When GdRh (Pm-3m) is calculated with LDA, the E_form is -0.76 eV atom⁻¹. Experimentally, it has a formation enthalpy of -140 kJ/mol (298 K, high temperature calorimetry).

When CoSc₂ (I4/mcm) is calculated with revTPSS, the E_form is -0.20 eV atom⁻¹. In experiments on it, the formation enthalpy is -80.09 kJ/mol (powder, direct synthesis calorimetry).